DFT results

Q: What does HSE give for VPtNi [P-6m2]?
A: The calculated band-gap energy is 0.0 eV.

Task: estimate the HISS+SOC result for SrAg2S2 [P-3m1].
Answer: calculated band-gap energy 2.3 eV

Task: estimate the GGA-PBEsol result for CsNO2 (caesium nitrite) [Imm2].
Answer: calculated band-gap energy 2.4 eV

Task: estimate the mBJ result for SrCa3Te2S2 [Cmmm] (-1.5% biaxial strain in the (001) plane).
Answer: calculated band-gap energy 2.4 eV

Task: estimate the LAK result for TiMoGeC3 [P3m1] (-1.6% biaxial strain in the (0001) plane).
Answer: calculated band-gap energy 0.0 eV

Q: What does TM give for KLiNb2O6 [R3]?
A: The calculated band-gap energy is 3.1 eV.

Q: What does B1WC give for Hg2Zn2Se3Te [P-4m2]?
A: The calculated band-gap energy is 0.6 eV.

Q: What does HSE give for MgPd2Au [C2/m]?
A: The calculated band-gap energy is 0.0 eV.

Task: estimate the DD-RSH-CAM result for Hf2PtS5Se [P3m1] (+2% uniaxial strain along [1-100], other dimensions held).
Answer: calculated band-gap energy 1.3 eV

Q: What does r2SCAN0 give for CsInTe [P3m1]?
A: The calculated band-gap energy is 2.3 eV.

Task: estimate the r²SCAN result for YAlF6 [Fm-3m] (on the lattice of YGaF6).
Answer: calculated band-gap energy 8.0 eV

Q: What does r2SCAN+D3(BJ) give for K4SiGeP4 [I222] (-2% uniaxial strain along [001])?
A: The calculated band-gap energy is 1.3 eV.

Q: What does DFT-LDA give for TaWRu4Rh2 [P4/mmm]?
A: The calculated band-gap energy is 0.0 eV.

Q: What does TPSS give for Al4Sn [I4/m]?
A: The calculated band-gap energy is 0.0 eV.

When Sc2O3 (Ia-3) is measured, the band gap is 6.3 eV.
Task: estimate the MS0 result for Sc2O3 (scandium(III) oxide) [P-421c].
Answer: calculated band-gap energy 4.7 eV

Task: estimate the HSE result for Sn2PbSSeTe [I4mm].
Answer: calculated band-gap energy 0.3 eV